HNbS₂ (P6₃/mmc); r2SCAN+D4; volume 15 Å³ per atom
PoO(OH)F (P212121); r2SCAN+rVV10; volume 11 Å³ per atom
O₃RbSb (Fd-3m); DFT-r2SCAN; volume 15 Å³ per atom
AuLiMgSb (F-43m); DFT-r2SCAN; volume 20 Å³ per atom
SrPdN (P42/mmc); DFT-r2SCAN; volume 19 Å³ per atom
NbOsRu₂Y₂ (P4/mmm); DFT-PBEsol; volume 18 Å³ per atom
GeLi₂Zn₂ (I4₁/amd); DFT-PBE; volume 17 Å³ per atom
B₂Nb₂Tc (P4/mbm); DFT-r2SCAN; volume 12 Å³ per atom
AlLi₂Pt (F-43m); DFT-r2SCAN; volume 14 Å³ per atom; vs measured: volume = 13.47 Å³/atom (diffraction)
BaCu₂Ga (P6₃/mmc); r2SCAN+rVV10; volume 22 Å³ per atom
HfMgOs₂ (Fm-3m); DFT-PBEsol; volume 16 Å³ per atom
Br₂InK (P4/mmm); r2SCAN+rVV10; volume 35 Å³ per atom
CsGeH₃ (Cm); r2SCAN+rVV10; volume 22 Å³ per atom
PRbS₂Se₂Sr (Pnma); r2SCAN+rVV10; volume 28 Å³ per atom
NdPdTl (P-62m); DFT-r2SCAN; volume 24 Å³ per atom; vs measured: volume = 22.92 Å³/atom (diffraction)
AgBi₂NaS₄ (C2); DFT-r2SCAN; volume 24 Å³ per atom
Nb2IrPtSn2 (R3m); DFT (LDA); volume 19 Å³ per atom
C₂Co₂Sm (I4/mmm); DFT-r2SCAN; volume 11 Å³ per atom
ZrAl4C4 (P-3m1); r2SCAN+rVV10; volume 12 Å³ per atom
K3Mg2Cl7 (I4/mmm); r2SCAN+rVV10; volume 25 Å³ per atom
CGe₂Sc₄ (I4/mmm); DFT-r2SCAN; volume 19 Å³ per atom
Al₃LaPd₂ (P6/mmm); r2SCAN+rVV10; volume 18 Å³ per atom; vs measured: volume = 18.51 Å³/atom (diffraction)
BC₅La₄ (P4/mmm); DFT-r2SCAN; volume 17 Å³ per atom
LaSe₄Y (P4mm); optB86b-vdW; volume 24 Å³ per atom